First-principles data

[HSE06] wurtzite cadmium sulphide in P6_3mc: theoretical direct band gap = 2.23 eV; vs measured: band gap 2.42 eV (bulk)
[r2SCAN] copper(I) perrhenate in P2/c: average volume per atom = 10.9 Å^3/atom
[r²SCAN+rVV10] Ag2TeBr4 in P-1: crystal density = 5.43 g/cm³, decomposition energy (negative if stable) = 65 meV per atom, cohesion energy = 2.44 eV atom⁻¹
[PBE] BaAu2 in Fd-3m: crystal density = 11.44 g/cm³, decomposition energy (negative if stable) = 216 meV per atom, cohesion energy = 3.20 eV atom⁻¹, density of states at the Fermi energy = 0.48 per eV per atom
[PBE] 15R-silicon carbide: decomposition energy (negative if stable) = 2 meV per atom
[vdW-DF3-opt2] bismuth telluroiodide in Pnma: formation energy from the elements = -0.31 eV atom⁻¹; vs measured: BiTeI (P3m1): formation enthalpy -82.58 kJ/mol (298 K, EMF data of Aliev and Babanly 2008)
[r²SCAN+rVV10] Na2O2·2H2O in C2/m: crystal density = 2.23 g/cm³, cohesion energy = 3.48 eV atom⁻¹
[r2SCAN] NiNb4S8 in P6_3/mmc: average volume per atom = 17.9 Å^3/atom
[r²SCAN+U] KSrWMoO6 in F-43m: magnetic moment per atom = 0.00 μB per atom
[r2SCAN] TiNiZn2 in Fm-3m: magnetic moment per atom = 0.00 μB per atom
[PBE] magnesium sulfate in Cmcm: shear modulus of elasticity = 46 GPa, modulus of elasticity in tension = 113 GPa
[PBE] CaPd8Al4 in I4/mmm: magnetic moment per atom = 0.00 μB per atom